How well do first-principles methods describe vacancy-ordered double perovskite Cs2TeCl6 (Fm-3m)?

Lattice constant a
- calculated, r2SCAN meta-GGA: 10.55 Å
- calculated, DFT (PBE): 10.77 Å
- calculated, HSE06 hybrid DFT: 10.73 Å
- calculated, DFT (PBEsol): 10.43 Å
- expt.: 10.45 Å (J1_1 (K2PtCl6 type))

Density
- calculated, r2SCAN+rVV10: 3.6 g/cm³
- calculated, DFT (PBEsol): 3.545 g/cm³
- calculated, HSE06 hybrid DFT: 3.26 g/cm³
- calculated, DFT (PBE): 3.159 g/cm³
- calculated, HSEsol: 3.49 g/cm³
- calculated, r2SCAN meta-GGA: 3.41 g/cm³
- calculated, rev-vdW-DF2: 3.56 g/cm³
- expt.: 3.51 g/cm³ (cubic)

Band gap
- calculated, rev-vdW-DF2: 2.51 eV
- calculated, r2SCAN meta-GGA: 2.89 eV
- calculated, GW (G0W0 from PBE): 4.22 eV
- calculated, HSE06 hybrid DFT: 3.41 eV
- calculated, DFT (PBEsol): 2.58 eV
- calculated, LDA (VWN): 2.56 eV
- calculated, OFR2: 2.55 eV
- calculated, HSEsol: 3.39 eV
- calculated, DD-r2SCANH: 4.75 eV
- calculated, WC: 2.62 eV
- calculated, DFT-LDA: 2.48 eV
- calculated, GW (G0W0 from PBEsol): 4.21 eV
- calculated, mBJ: 3.23 eV
- calculated, DFT (PBE): 2.71 eV
- expt.: 2.51 eV (optical gap, powder, optical absorption edge)

Highest zone-center phonon (calculated without LO-TO splitting)
- calculated, r2SCAN+rVV10: 285 cm⁻¹
- calculated, DFT-LDA: 281.9 cm⁻¹
- calculated, DFT (PBEsol): 279.1 cm⁻¹
- calculated, r2SCAN meta-GGA: 279.9 cm⁻¹
- calculated, PET-OMAD-S (machine-learned potential): 278.9 cm⁻¹
- expt.: 289 cm⁻¹ (single crystal, Raman)
- expt.: 286 cm⁻¹ (powder, Raman)

Volume
- calculated, MS2: 33.23 Å³/atom
- calculated, SCAN: 32.15 Å³/atom
- calculated, MACE-MPA-0 (machine-learned potential): 36.02 Å³/atom
- calculated, DFT (PBEsol): 31.49 Å³/atom
- calculated, SevenNet-l3i5 (machine-learned potential): 35.17 Å³/atom
- calculated, MS-PBEl: 37.87 Å³/atom
- calculated, r2SCAN meta-GGA: 32.58 Å³/atom
- calculated, DFT (PBE): 35.23 Å³/atom
- calculated, PET-MAD-S 1.6+D3(BJ) (machine-learned potential): 31.3 Å³/atom
- calculated, mBEEF: 34.32 Å³/atom
- calculated, DFT-LDA: 28.29 Å³/atom
- calculated, HSEsol: 32.01 Å³/atom
- calculated, r2SCAN+SOC: 32.83 Å³/atom
- calculated, WC: 31.86 Å³/atom
- expt.: 31.69 Å³/atom (diffraction)
- expt.: 31.65 Å³/atom (diffraction)